Computed values

rVV10 gives MnC6N6H8O2 in C2/m a maximum site-projected spin moment of 4.293 Bohr magnetons. r2SCAN+rVV10 predicts that spinel Ni2GeO4 has a maximum site-projected spin moment of 1.675 Bohr magnetons. Experiment gives it an ordered moment of 2.2 μB (spinel, for Ni, neutron diffraction). WC gives CuMoO4-III (remark: not the ground state; doubtful: the run may have ended in a false, metastable or unconverged electronic or spin state) a maximum site-projected spin moment of 0.000 Bohr magnetons. DFT (PBEsol) predicts that Ru8Al15Sb in #5 has a maximum site-projected spin moment of 0.000 Bohr magnetons. r2SCANh predicts that SrCaRuCuO6 in R3 (remark: doubtful) has a maximum site-projected spin moment of 1.848 Bohr magnetons. BEEF-vdW predicts that a 2D slab of Mo2VSe5Te in #8 (1L) has a maximum site-projected spin moment of 0.709 Bohr magnetons. HSE03 gives RaMnSbF in #129 (remark: not the ground state) a maximum site-projected spin moment of 4.450 Bohr magnetons. HSE06 hybrid DFT gives V2CdCl6 in #12 (remark: not the ground state) a maximum site-projected spin moment of 2.643 Bohr magnetons. DFT (PBEsol) gives the (010) surface of Na2CrF4 in P21/c (18.7 Å film) a maximum site-projected spin moment of 3.165 Bohr magnetons. DFT-LDA gives N replacing O (N_O) (next to 1 As and 3 H) in NaH4AsO5 in #11 (5% N-doped) (remark: doubtful: the cells may differ in a second way, such as a distortion that only some of them made, so their differences needn't come from the stated change) a maximum site-projected spin moment of 0.182 Bohr magnetons. DFT (PBEsol) gives ZnVF5 in C2/c a maximum site-projected spin moment of 1.587 Bohr magnetons. HSE06 hybrid DFT predicts that Al substituting for Zn in Sr3CoZnO6 in R-3c (1 in 4) has a maximum site-projected spin moment of 1.052 Bohr magnetons. DFT (PBEsol) predicts that ZnMnSiO5 in #2 (remark: not the ground state) has a maximum site-projected spin moment of 2.525 Bohr magnetons. r2SCAN meta-GGA gives the InZnVF6(11-20) surface in #149 (10.7 Å thin film) a maximum site-projected spin moment of 1.634 Bohr magnetons. DFT (PBEsol) gives RuGaF6 in R-3 a maximum site-projected spin moment of 0.694 Bohr magnetons. SOGGA11 gives breathing pyrochlore CuGaCr4S8 (remark: not the ground state) a maximum site-projected spin moment of 2.821 Bohr magnetons. In experiments on it, the ordered moment is 2.47 μB (for Cr, 2 K, powder neutron diffraction).